Calculated properties

Formula	Symmetry	System	Theory	Remark	Result	experimental value
orthorhombic AgCu₂PS₄	Pmn2₁	Cd_Ag defect, site fraction 1/4	r²SCAN+SOC	doubtful: it includes the strain energy of another functional's geometry	energy of substitution 0.61 eV	-
rhombohedral CdHg₃ZnTe₅	R3m	-	Stillinger-Weber (force field)	-	second-order elastic constant C44 13.79 GPa; ν_VRH 0.337; speed of sound (longitudinal, polycrystalline) 3.039 km s⁻¹; polycrystalline transverse sound velocity 1.507 km s⁻¹; elastic Debye temperature θD 157.7 K	-
trigonal NaLiBe₂P₂ (11-20) surface	P-3m1	7.3-Å-thick slab	HSEsol	-	electron affinity 2.92 eV	-
monoclinic ScAg₃As₂O₈	C2/m	S_O defect (site 1 of 3), site fraction 1/16	MN15	-	calculated largest Eg near the Fermi energy 3.964 eV; calculated E_LUMO − E_HOMO 3.964 eV	-
rhombohedral Hf₂AlN	R-3m	neutral Alᵢ defect, periodic cell with 28 atoms	HSE06	-	DOS within ~0.4 eV of EF 0.344 states/eV per atom	-
HfPtNiZn	F-43m	neutral Zn-on-Pt antisite, 32-atom cell	BEEF-vdW	-	DOS within ~0.4 eV of EF 0.569 states/eV per atom	-
monoclinic Mo₂ReSSe₅	Cm	sheet, 1-layer-thick film	HISS	doubtful: the average over energy may be far from the value at the Fermi level itself, and can even change the other way	DOS within ~0.2 eV of EF 0.526 states/eV per atom	-
tetragonal In₂GaP₂As (1 0 0) surface	I-4m2	8.2-Å-thick slab	HSEsol	doubtful: it includes the strain energy of another functional's geometry	surface formation energy 0.71 J m-2	-
tetragonal ScPt₂Zn	I4/mmm	neutral Zn_Sc defect, periodic cell with 32 atoms	HSE06	-	DOS within ~0.4 eV of EF 0.233 states/eV per atom	-
Cs2NaErCl6	Fm-3m	-	PBEsol	-	lattice parameter a 10.62 Å	a = 10.704 Å (X-ray powder diffraction)
tetragonal Be₂SnSiP₄	I-4	-	PBEsol	-	calculated minimum direct band gap 1.142 eV	-
hexagonal Sc₂As	P-62m	neutral V_As defect (site 1 of 2), Sc-rich environment, 27 atoms per supercell	GAM	doubtful: it includes the strain energy of another functional's geometry	formation energy 1.08 eV	-
orthorhombic TiV₃ (0 1 0) surface	Cmcm	8.6-Å-thick slab	LDA	doubtful: it includes the strain energy of another functional's geometry	surface formation energy 2.35 J m-2	-
orthorhombic Mg₂Cu₅Ga₄	Fmmm	-	PBEsol	-	lattice parameter a 4.967 Å; b-axis lattice constant 8.686 Å; unit-cell edge length c 15.93 Å	-
tetragonal Hf₂VC₃ (1 1 0) surface	I4/mmm	4.5-Å-thick slab	rev-vdW-DF2	-	E_vac − EF 3.56 eV	-
hexagonal Zr₃IrRh₂Zn₃ (10-10) surface	P-62m	18.8-Å-thick slab	r²SCAN+SOC	doubtful: it includes the strain energy of another functional's geometry	surface formation energy 1.93 J m-2	-